Si6C in R3m, -0.75% [11-20] uniaxial strain | PBEsol | atomic volume: 17.1 Å³/atom
D022 VPt3 in I4/mmm, -1% uniaxial strain along [110] | MEAM (force field) | atomic volume: 14.4 Å³/atom [observed: unstrained VPt3 (I4/mmm): volume = 14.58 Å³/atom (diffraction)]
Ga2AlAs3 in P3m1, +1.6% equibiaxial strain in (0001) | PET-OMAD-S+D3(BJ) (machine-learned potential) | atomic volume: 22.6 Å³/atom
SnSSe in P2/m | PBE+D3(BJ) | atomic volume: 24.1 Å³/atom
ordered In0.25Ga0.75N in P3m1, -1.6% [0001] uniaxial strain | PBE | atomic volume: 12.7 Å³/atom
Ru3Pt in Pmm2, -0.8% [010] uniaxial strain | r²SCAN | atomic volume: 13.9 Å³/atom
4H-silicon carbide, +2.4% equibiaxial strain in (0001) | GFN1-xTB (tight binding) | atomic volume: 11.7 Å³/atom [observed: unstrained SiC (51-layer polytype, R3m): volume = 10.34 Å³/atom (diffraction)]
ordered Cd0.5Zn0.5S in P3m1 | PBEsol | atomic volume: 21.9 Å³/atom
CoFe in R-3m | MACE-MPA-0 (machine-learned potential) | atomic volume: 11.6 Å³/atom [observed: CoFe (Pm-3m): volume = 11.66 Å³/atom (diffraction)]
VTaNb2N4 in R-3m | PBEsol | atomic volume: 10.0 Å³/atom
InB2N2Sb in Cm, under 3 GPa | PBEsol | atomic volume: 14.4 Å³/atom
tetradymite-type Sb2SeTe2 in R-3m, -1.6% biaxial strain in the (0001) plane | PBE+D3(BJ) | atomic volume: 29.2 Å³/atom [observed: unstrained Sb2SeTe2 (R-3m): volume = 30.32 Å³/atom (302 K, diffraction)]
Bi in P4/nmm | WC | atomic volume: 33.4 Å³/atom [observed: Bi (R-3m): volume = 35.39 Å³/atom (diffraction)]
CuAlSiO4 in I212121, under 3 GPa | MACE-MPA-0 (machine-learned potential) | atomic volume: 11.0 Å³/atom
ordered Sn0.5Ge0.5O in R-3m | MACE-MPA-0 (machine-learned potential) | atomic volume: 15.3 Å³/atom
Nb3WO8 in Cmmm, +0.75% biaxial strain in the (100) plane | r²SCAN | atomic volume: 11.8 Å³/atom